cubic Cs2LiSbI6 in Fm-3m (at 3 gigapascals) was studied in GGA-PBEsol, where its computed direct band gap equals 2.198 eV.
Experimentally, PbS0.5Se0.5 (alloy, Fm-3m) has a band gap of 0.33 eV (300 K). Within GGA-PBEsol, Pb$_2$SSe in #123 is found to have a computed direct band gap of 0.207 eV.
Measurements on B (amorphous) find a smallest direct gap of 2.08 eV (298 K, onset of direct absorption, tentative assignment, 0.37 um film, optical absorption). α-rhombohedral boron ([1$\bar{1}$00]–[0001] shear strain: +3.6%) was studied in GGA-PBE, where its computed direct band gap equals 1.767 eV.
Experimentally, unstrained SrTiO3 (cubic perovskite, Pm-3m) has a smallest direct gap of 3.75 eV (Γ-Γ). cubic strontium titanate (uniaxially strained by +2% along [001]) was studied in GW (G₀W₀@PBEsol), where its computed direct band gap equals 3.597 eV.
strontium sulfite in #11 was studied in TPSS, where its computed direct band gap equals 4.623 eV.
Rb$_2$PtS$_2$ in #71 (biaxially strained by +3% in the (001) plane, cell otherwise fixed) was studied in HSE06@PBE, where its computed direct band gap equals 2.691 eV.
A sheet of Ti3SnS8 was studied in HSEsol, where its computed direct band gap equals 0.422 eV.
NaAuBr$_2$ in #166 (under 2 GPa pressure) was studied in GW (G₀W₀@PBE), where its computed direct band gap equals 2.258 eV.
Within mBJ, PbGeCO$_6$ in #3 is found to have a computed direct band gap of 2.376 eV.
As measured, GeO2 (P3221) has a band gap of 6.6 eV (hexagonal, quartz type). Within r²SCAN, alpha-quartz germanium dioxide in #154 is found to have a computed direct band gap of 4.276 eV.
Zr$_2$GeSiO$_8$ in #82 was studied in HSE06@PBE, where its computed direct band gap equals 6.468 eV.
Within RPBE, AuLuCl$_4$ in #12 is found to have a computed direct band gap of 2.100 eV.
Within HSE06, Pb$_3$ZrHf$_2$O$_9$ in #6 is found to have a computed direct band gap of 3.944 eV.
Within GW (G₀W₀@PBE), alpha-magnesium hydride in #136 is found to have a computed direct band gap of 6.748 eV.
Measurements on ZnSe (P63mc) find a band gap of 2.8 eV (wurtzite, 300 K, direct). Within GW (G₀W₀@PBE), wurtzite zinc selenide is found to have a computed direct band gap of 2.423 eV.
Within GGA-PBEsol, Ti$_3$SnO$_8$ in #71 is found to have a computed direct band gap of 1.729 eV.
Experimentally, unstrained LaAlO3 (perovskite, R-3c) has a band gap of 5.6 eV. Within HSE06@PBE, cubic lanthanum aluminate (uniaxially strained by -3% along [110]) is found to have a computed direct band gap of 5.006 eV.
Within HSE06@PBE, a 2D slab of InGaSe$_2$ is found to have a computed direct band gap of 2.682 eV.
Within HSE06@PBE, Sn3S4Se2 in Cm is found to have a computed direct band gap of 1.737 eV.
Within rev-vdW-DF2, InAl$_5$N$_6$ in #8 is found to have a computed direct band gap of 2.680 eV.
Within GW (G₀W₀@PBE), YAl$_2$N$_3$ in #156 is found to have a computed direct band gap of 3.624 eV.
BaPb2Sn3O9 in P4/mmm (+1% biaxial strain in the (001) plane) was studied in GGA-PBE, where its computed direct band gap equals 1.078 eV.
Within PBE0@PBE, AlGaAs2 in P-4m2 (on the lattice of AlGaP2) is found to have a computed direct band gap of 2.556 eV.
Within PBE0, HgZnS$_2$ in #186 is found to have a computed direct band gap of 1.831 eV.